First-principles data

As measured, undoped AlSb (F-43m) has a band gap of 1.6 eV. B substituting for Al in AlSb in F-43m (1 in 27) was studied in DD-RSH-CAM, where its calculated widest gap near the Fermi level equals 1.392 eV and its calculated gap between filled and empty levels equals 1.392 eV.